Calculated properties

crystal; symmetry; measured; theory; remark; result
beta-PdCu; -; resistivity = 5.48 μΩ cm (polycrystal, 295 K, resistometry); GGA-PBEsol; -; electrical resistivity at 300 K 4.4 micro-ohm cm
ScAlN₂; R-3m, no. 166; -; GGA-PBEsol; without LO-TO splitting; ω_max(Γ) 681 cm⁻¹